DFT results

SrSiO<sub>3</sub> (#221) (pressure: 15 GPa) was studied in r²SCAN+D4, where its volume equals 9 Å³ per atom. When SrSiO3 (C2/c) at ambient pressure is measured, the volume is 14.92 Å³/atom (293 K, diffraction).